Computed values

Nb3VC2N2 (space group Cm), +1% uniaxial strain along [001]
functional: PET-OMat-S (machine-learned potential)
volume: 11 Å³ per atom

Hf₃Ru₂N₅ (space group Immm)
functional: PBE
volume: 11 Å³ per atom

LiMnAs (space group P4/nmm), +0.5% biaxial strain in the (001) plane
functional: PBEsol
volume: 17 Å³ per atom
observed: unstrained LiMnAs (P4/nmm): volume = 18.72 Å³/atom (diffraction)

NaCu₂ (space group P6/mmm)
functional: SevenNet-l3i5 (machine-learned potential)
volume: 16 Å³ per atom

barium selenate (space group F-43m)
functional: PET-OMat-S (machine-learned potential)
volume: 19 Å³ per atom
observed: BaSeO4 (Pnma): volume = 15.63 Å³/atom (293 K, diffraction)

NiNaF₃ (space group Pm-3m)
functional: r²SCAN
remark: doubtful
volume: 12 Å³ per atom
observed: NiNaF3 (Pnma): volume = 11.42 Å³/atom (diffraction)

MnRu₂O₄ (space group I4₁/amd)
functional: PBE+U
volume: 11 Å³ per atom

LaRu₄P₁₂ (space group Im-3), -2.4% biaxial strain in the (111) plane
functional: PBEsol
volume: 15 Å³ per atom